Within SevenNet-l3i5 (machine-learned potential), CuLa<sub>2</sub>O<sub>2</sub> (I4/mmm) is found to have a bulk modulus of 55 GPa.
Within r2SCAN meta-GGA, CoLi<sub>3</sub>O<sub>4</sub> (Cmmm) (remark: not the ground state) is found to have a density of 3.757 g/cm³, a mean distance to the nearest neighbour of 1.896 Å, a lattice constant a of 5.710 Å, a lattice constant b of 7.856 Å, a lattice constant c of 2.833 Å and a mean distance from the Co site to its 6 nearest neighbours of 1.860 Å.
VLiTe<sub>2</sub> (P6<sub>3</sub>/mmc) (-1% (0001) biaxial strain) was studied in r2SCAN meta-GGA, where its calculated band gap equals 0.40 eV.
Within r2SCAN+rVV10, MnSi<sub>2</sub> (manganese disilicide) (P6<sub>2</sub>22) is found to have a volume of 11.4 Å³/atom.
Within r2SCAN meta-GGA, NaGeSb (P6<sub>3</sub>mc) (+1% (0001) biaxial strain) is found to have a lowest optical phonon at the zone centre (negative if imaginary) of 33.17 cm⁻¹.
Within r2SCAN meta-GGA, AlNaGe (F-43m) is found to have a volume of 20.9 Å³/atom. Experiment gives AlNaGe (P4/nmm) a volume of 21.46 Å³/atom (diffraction).
AuNbZr<sub>2</sub> (P4/mmm) was studied in r2SCAN meta-GGA, where its resistivity from phonons at 300 K (in the basal plane) equals 31.32 μΩ cm, its resistivity from phonons at 300 K (along c) equals 34.59 μΩ cm, its electron-phonon coupling constant λ equals 0.791 and its electrons' mean free path at 300 K equals 3.112 nm.
Within r2SCAN meta-GGA, SnHgAg<sub>2</sub>S<sub>4</sub> (I-42m) is found to have a hole mass (harmonic mean over directions) of 0.178 m_e and a highest zone-centre vibration of the computed cell of 334.5 cm⁻¹.
VCaO<sub>2</sub> (R-3m) was studied in DFT-LDA (remark: not the ground state; doubtful), where its energy of formation equals -2.57 eV/atom.
AlCd<sub>3</sub>ScO<sub>6</sub> (R3m) (external pressure of 12 GPa) was studied in HSE06 hybrid DFT, where its volume equals 12.4 Å³/atom.
Within DFT (PBEsol), ordered Cs<sub>0.5</sub>Rb<sub>0.5</sub>F (P4/mmm) is found to have an elastic constant C33 of 83.73 GPa, an elastic constant C44 of 3.36 GPa and a Poisson's ratio (Hill average) of 0.339.
Within r2SCAN+rVV10, Ge2S3Te (P3m1) is found to have a volume of 21.6 Å³/atom.
AlPtF<sub>6</sub> (C2/m) was studied in r2SCAN+rVV10, where its volume equals 12.0 Å³/atom.
Within r2SCAN meta-GGA, Na2BaSiSe4 (I-42m) is found to have a lowest optical phonon at the zone centre (negative if imaginary) of 62.61 cm⁻¹, a mean electronic relative permittivity of 4.491, a long-wavelength refractive index (mean over directions) of 2.119 and a birefringence (extraordinary less ordinary index) of 0.053.
Within r2SCAN meta-GGA, BaMg2O3 (Immm) (remark: without LO-TO splitting) is found to have a top optical phonon of 532 cm-1.
Within r2SCAN meta-GGA, MnNb<sub>2</sub> (I4/mmm) (remark: without LO-TO splitting) is found to have a top optical phonon of 269 cm-1.
Within PET-OMat-S (machine-learned potential), Ga<sub>5</sub>RuSc (P4/mmm) (remark: without LO-TO splitting) is found to have a top optical phonon of 258 cm-1.
GaZnSrBa (R3m) was studied in HSE06 hybrid DFT (remark: doubtful: it includes the strain energy of another functional's geometry), where its energy of formation equals -0.29 eV/atom.
BN (F-43m) was studied in PET-OMAD-S (machine-learned potential), where its highest zone-centre vibration of the computed cell equals 1120 cm⁻¹.
Ca3Nb2O8 (R-3m) was studied in DFT (PBEsol), where its lowest optical phonon at the zone centre (negative if imaginary) equals -89.62 cm⁻¹, its mean electronic relative permittivity equals 3.813, its long-wavelength refractive index (mean over directions) equals 1.953 and its birefringence (extraordinary less ordinary index) equals 0.034.
Within HSE06 hybrid DFT, Rb3TlCl4 (I4/mmm) (+1.5% biaxial strain in the (100) plane) is found to have a calculated smallest direct gap of 4.830 eV.
VPt3 (Pm-3m) (-3% uniaxial strain along [001]) was studied in HISS, where its volume equals 14.7 Å³/atom. Measurements on unstrained VPt3 (Pm-3m) find a volume of 14.49 Å³/atom (diffraction).
Within r2SCAN meta-GGA, InGaPBi (Cc) is found to have a lowest optical phonon at the zone centre (negative if imaginary) of 43.47 cm⁻¹.
Within DFT (PBEsol), AlCo<sub>2</sub>Ta (P4/mmm) is found to have an elastic constant C13 of 163.5 GPa, an elastic constant C33 of 325.0 GPa, an elastic constant C44 of 124.8 GPa, a Poisson's ratio (Hill average) of 0.302, a longitudinal speed of sound in a polycrystal of 5.672 km/s and a transverse speed of sound in a polycrystal of 3.019 km/s.